Within PBEsol, CsInI3 in R-3 (-0.75% biaxial strain in the (0001) plane) is found to have a cell volume per atom of 43.3 Å³ per atom.

Within r2SCAN+rVV10, Sc$_{4}$AgNi$_{2}$Cd in R-3m is found to have a D(E) averaged from about 0.2 eV below to about 0.2 eV above E$_{F}$ of 0.676 states/eV per atom.

BiSeBr in P21/m was studied in optPBE-vdW, where its heat of formation equals -0.70 eV/atom.

Within r2SCAN+rVV10, Mn$_{2}$CoS$_{2}$O$_{4}$ in Cm (+1.6% axial strain in the [010] direction) is found to have a D(E) averaged from about 0.2 eV below to about 0.2 eV above E$_{F}$ of 0.266 states/eV per atom, a spin polarisation of the electronic states near the Fermi level of -28.25 %, a maximum local spin moment of 2.767 μ_B, a strain energy of 1.765 meV per atom and a longitudinal stress in uniaxial tension (+) or compression (−) of 2.258 GPa.

Within BEEF-vdW, CaPd$_{4}$O$_{8}$ in R-3m (+3% biaxial strain in (0001), no Poisson relaxation) (remark: doubtful: the average over energy may be far from the value at the Fermi level itself, and can even change the other way) is found to have a D(E) averaged from about 0.4 eV below to about 0.4 eV above E$_{F}$ of 0.720 states/eV per atom.

Within HSE06+D3, CS$_{2}$ in Pbcn (under 0.5 GPa) is found to have a cell parameter a of 5.889 Å, a b lattice parameter of 7.691 Å, a unit cell dimension c of 7.200 Å, a mass per unit volume of 1.550 g/cm3, a nearest-neighbor distance averaged over all atoms of 1.541 Å and a shortest C–neighbor distance in the first coordination shell of 1.541 Å. In the lab, CS2 (phase not stated) at ambient pressure shows a density of 1.5539 g/cm³ (157.5 K).

In$_{2}$GaBAs$_{4}$ in I-42m was studied in PBEsol, where its compression modulus equals 71 GPa.

Within SevenNet-0 (machine-learned potential), Cu$_{3}$Li in Pm-3m is found to have a compression modulus of 124 GPa.

Within r2SCAN, Sr$_{2}$CdGeN in P2$_{1}$/m ((001) plane strained biaxially by -3%) is found to have a cell parameter a of 7.363 Å, a b lattice parameter of 3.722 Å, a unit cell dimension c of 9.172 Å, a mass per unit volume of 5.170 g/cm3, a nearest-neighbor distance averaged over all atoms of 2.407 Å and a shortest Cd–neighbor distance in the first coordination shell of 2.155 Å.

Within MS2, Pd$_{3}$Ga$_{7}$ in Im-3m is found to have a calculated energy band gap of 0.00 eV.

Within r2SCAN, NaCaLaBr$_{6}$ in P3 (at the lattice parameters of NaPbLaBr$_{6}$) is found to have a compression modulus of 30 GPa.

AlCrRh4Ga2 in P4/mmm was studied in MACE-MPA-0 (machine-learned potential), where its cell volume per atom equals 13.9 Å³ per atom.

Within r2SCAN, Co$_{3}$PtCu$_{4}$ in P2/m ((001) plane strained biaxially by -0.8%) is found to have a cell parameter a of 5.241 Å, a b lattice parameter of 2.600 Å, a unit cell dimension c of 7.009 Å, a mass per unit volume of 10.89 g/cm3, a nearest-neighbor distance averaged over all atoms of 2.497 Å and a shortest Pt–neighbor distance in the first coordination shell of 2.581 Å.

Within r2SCAN, Mg$_{2}$AlSbN$_{4}$ in Pmn2$_{1}$ (-1.5% axial strain in the [001] direction) is found to have a cell volume per atom of 12.4 Å³ per atom.

beta-cristobalite SiO$_{2}$ in I-42d ((100) plane strained biaxially by +2.4%) was studied in LDA, where its strain energy equals 4.983 meV per atom and its mean in-plane stress (negative in compression) equals 2.492 GPa.

TlSbSe2 in R-3m was studied in PET-OMat-S (machine-learned potential), where its cell volume per atom equals 29.4 Å³ per atom. Measurements on TlSbSe2 (Cmmm) find a volume of 28.21 Å³/atom (diffraction).